* rock-salt ZrN (Fm-3m): vdW-DF3-opt1 volume per atom 11.9 Å³/atom [measured: volume 11.99 Å³/atom (diffraction)]
* BaCo2C2 (I4/mmm): DFT (r2SCAN) (remark: without LO-TO splitting) ω_max(Γ) 626 cm⁻¹
* PtIn2 (Fm-3m), +4.5% shear strain between [110] and [001]: r2SCAN+SOC near-Fermi-level density of states (DOS, window half-width ≈ 0.2 eV) 0.368 states/eV per atom, average electron speed at the Fermi level 11.25 10⁵ m/s, E_strain 4.943 meV/atom, shear stress 1.497 GPa
* Ca₂AsI (R3m): DFT (PBEsol) calculated energy band gap 1.47 eV
* Ta₃Ru (Immm): DFT (PBEsol) lowest zone-center optical phonon frequency (negative if imaginary) 130.1 cm⁻¹
* BeSiAs₂ (Pna2₁): TASK m_e* 0.34 m_e
* HfNb₅Pd₂ (Immm): HSE12 (remark: doubtful: the cell and its end members may not have kept one structure) energy of mixing ΔE_mix (reference states: Nb₃Pd and Hf₃Pd, both in space group Cmmm) 108.8 meV/atom
* K2NiF4-type Ca₂SiO₄: WC calculated energy band gap 4.25 eV
* CaHfSe₃ (P-1): hybrid DFT (HSE06) mass density 5.493 g cm⁻³, average distance from each atom to its closest neighbor 2.714 angstrom, lattice parameter a 6.509 angstrom, lattice constant b 6.884 angstrom, c 7.160 angstrom, ⟨d⟩ from the Ca site to its 9 NNs 3.406 angstrom
* ordered Ga₀.₅Al₀.₅N (R3m), pressurized to 4 GPa: DFT (LDA) calculated energy band gap 3.11 eV
* SrTiV₂O₈ (P-3m1): DFT (PBEsol) lowest zone-center optical phonon frequency (negative if imaginary) -51.19 cm⁻¹, direction-averaged optical dielectric constant 4.782, zero-frequency electronic refractive index (directional average) 2.187, optical anisotropy Δn (n_e − n_o) -0.172
* Hf2SnSiO8 (I-4m2): DFT (r2SCAN) m_e* 0.58 m_e
* BiGaO₃ (Pcca), (010) in-plane biaxial strain of +0.75%: hybrid DFT (HSE06) calculated energy band gap 3.09 eV
* AgNi₇ (P4/mmm), fixed AgCu₇ cell: DFT (LDA) near-Fermi-level density of states (DOS, window half-width ≈ 0.2 eV) 1.741 states/eV per atom, spin polarization around the Fermi energy -75.95 %, maximum site-projected spin moment 0.617 μB
* Ag₂In (Immm): hybrid DFT (HSE06) calculated energy band gap 0.00 eV
* CsCl-type IrAl, (110) in-plane biaxial strain of +1.5%: M06-SX near-Fermi-level density of states (DOS, window half-width ≈ 0.2 eV) 0.129 states/eV per atom, E_strain 7.529 meV/atom, ⟨σ_∥⟩ (tension positive) 6.707 GPa